Simulation summary

Formula & Space group & Case & expt. & Theory & Remark & Result \\
\hline
(10-11) Pt$_3$Ag$_2$ surface & R-3m & 9.6 Å film & - & PBEsol & - & specific surface energy 1.83 J/m2 \\
Y$_5$Ge$_3$ & P6$_3$/mcm & zirconium-for-yttrium substitution (Zr$_{Y}$) (8-fold site), 1 in 20 & - & HSE06 & - & density of states N(E) averaged over approximately E$_F$ ± 0.4 eV 0.447 states/eV per atom \\
Co2FeAl & Fm-3m & - & - & PBEsol+DMFT & - & largest lasting magnetic moment of any d shell in the paramagnetic regime 2.567 Bohr magnetons; largest instantaneous d-electron local moment 2.778 Bohr magnetons \\
(101) Y$_5$Ag surface & P4/mmm & 13.6 Å film & - & SOGGA & doubtful: it includes the strain energy of another functional's geometry & specific surface energy 1.25 J/m2 \\
ordered In$_{0.125}$Ga$_{0.375}$Al$_{0.5}$N & P1 & - & - & PBEsol & doubtful: it relaxed to a cell whose proportions differ from the given one's by over 8% & theoretical largest gap near E$_F$ 1.903 eV; theoretical HOMO-LUMO energy gap ΔE$_{HL}$ 1.903 eV \\
Hf3Zn3N & Fd-3m & Nb substituting for Hf, 1 in 12 & - & PBEsol & - & density of states N(E) averaged over approximately E$_F$ ± 0.4 eV 0.573 states/eV per atom \\
(11-20) BaVF$_6$ surface & R-3m & 7.4 Å film & - & r²SCAN & - & magnetic moment per atom 0.12 Bohr magnetons per atom \\
Al$_4$CO$_4$ (aluminum tetraoxycarbide) & Cmc2$_1$ & selenium-for-carbon substitution (Se$_{C}$), 1 in 6 & - & HSE06 & - & theoretical largest gap near E$_F$ 2.905 eV; theoretical HOMO-LUMO energy gap ΔE$_{HL}$ 1.975 eV \\
Ta$_3$FeS$_6$ & P6$_3$22 & ruthenium-for-iron substitution (Ru$_{Fe}$), 1 in 4 & - & r²SCAN & doubtful & substitution energy E$_{sub}$ -0.81 eV \\
AcOBr & P4/nmm & (100) surface, 4.3 Å film & - & HSE12 & - & electron affinity (EA) 2.05 eV \\
ordered Hf$_{0.5}$Zr$_{0.5}$Ga & Cc & lead-for-gallium substitution (Pb$_{Ga}$) (next to 2 Ga, 3 Hf and 4 Zr), 1 in 16 & - & HSE06 & doubtful: it includes the strain energy of another functional's geometry & substitution energy E$_{sub}$ 1.34 eV \\
Ti$_2$Pt$_3$ & Fmmm & - & - & r²SCAN & - & unit cell dimension a 4.688 Å; b-axis lattice constant 4.696 Å; lattice constant c 14.27 Å; density ρ 14.39 g/cm3; nearest-neighbor distance averaged over all atoms 2.652 Å; mean nearest-neighbour (NN) distance of titanium for a coordination number of 14 2.930 Å \\
ordered Sc$_{0.8}$Ga$_{0.2}$N & I4/mmm & titanium-for-scandium substitution (Ti$_{Sc}$) (site 2 of 2), 1 in 20 & - & PET-OMat-S (machine-learned potential) & - & substitution energy E$_{sub}$ 0.21 eV \\
SrTa$_2$Nb$_2$O$_6$ & P4/mmm & titanium-for-tantalum substitution (Ti$_{Ta}$), 1 in 6 & - & PBEsol+DMFT & - & largest lasting magnetic moment of any d shell in the paramagnetic regime 0.167 Bohr magnetons; largest instantaneous d-electron local moment 1.544 Bohr magnetons \\
HfPdNiAl & P-3m1 & - & - & MACE-MPA-0 (machine-learned potential) & - & bulk modulus B$_0$ 157 GPa \\
ordered Sc$_{0.25}$In$_{0.25}$Al$_{0.5}$N & Pmm2 & neutral nitrogen vacancy (V$_{N}$) (site 1 of 4), 32-atom cell & - & HSE06 & - & theoretical largest gap near E$_F$ 1.935 eV; theoretical HOMO-LUMO energy gap ΔE$_{HL}$ 0.000 eV \\
Fe$_2$NiTe$_2$ & - & free-standing 2D crystal & - & PBEsol & - & electron work function 4.18 eV \\
delafossite silver aluminate & R-3m & selenium-for-oxygen substitution (Se$_{O}$), 1 in 26 & undoped AgAlO2 (R-3m): optical gap = 3.6 eV (powder, diffuse reflectance) & PBE0 & doubtful: the cell isn't fully relaxed & theoretical largest gap near E$_F$ 3.333 eV; theoretical HOMO-LUMO energy gap ΔE$_{HL}$ 3.333 eV \\
(110) AgBi$_2$F$_8$ surface & C2/m & 7.0 Å film & - & SevenNet-0 (machine-learned potential) & - & specific surface energy 0.19 J/m2 \\
(001) CoSn$_4$ surface & I4$_1$/acd & 5.8 Å film & - & r²SCAN & - & specific surface energy 0.59 J/m2 \\
GaAl$_2$BN$_4$ & I-4 & zinc-for-gallium substitution (Zn$_{Ga}$), 1 in 5 & - & LDA & doubtful: the moment doesn't fit the electron count, so bands are partly filled on this k-mesh & net magnetic moment of the simulation cell (spin only) 0.749 Bohr magnetons; max. atomic spin moment m$_s$ 0.077 Bohr magnetons \\
(11-20) ZrAuIn surface & P6$_3$mc & 6.9 Å film & - & HSE06 & - & density of states N(E) averaged over approximately E$_F$ ± 0.2 eV 0.671 states/eV per atom \\
Sc$_2$Mo$_2$Cr$_7$Co & P2$_1$ & middle pair & - & HSE06 & doubtful: it includes the strain energy of another functional's geometry & pair association energy (negative favors association) -0.240 eV \\
(11-20) MgSc$_4$PdCu$_2$ surface & R-3m & 7.0 Å film & - & HSE06 & doubtful: it includes the strain energy of another functional's geometry & specific surface energy 1.26 J/m2 \\